formula & symmetry & theory & volume per atom [Å³/atom] & experimental value \\
\hline
orthorhombic ThWB₄ & Cmmm, No. 65 & DFT (PBEsol) & 11.1 & - \\
orthorhombic Ir₂Rh₃NiAl₆ & Pmmm, No. 47 & r2SCAN meta-GGA & 13.1 & - \\
monoclinic CdHgZn₂P₂BrCl & Cm, No. 8 & DFT (PBEsol) & 25.1 & - \\
orthorhombic TaNbN₂ & Imm2, No. 44 & PET-OMAD-S (machine-learned potential) & 10.7 & - \\
orthorhombic NbMoWReS₈ & Pmm2, No. 25 & rev-vdW-DF2 & 17.9 & - \\
trigonal GaAl₂P₃ & P3m1, No. 156 & DFT (PBE) & 20.9 & - \\
Ruddlesden-Popper barium orthoplumbate & I4/mmm, No. 139 & SevenNet-0 (machine-learned potential) & 18.5 & volume 17.53 Å³/atom (diffraction) \\
TaNbN & P4/nmm & MACE-MPA-0 (machine-learned potential) & 13.2 & - \\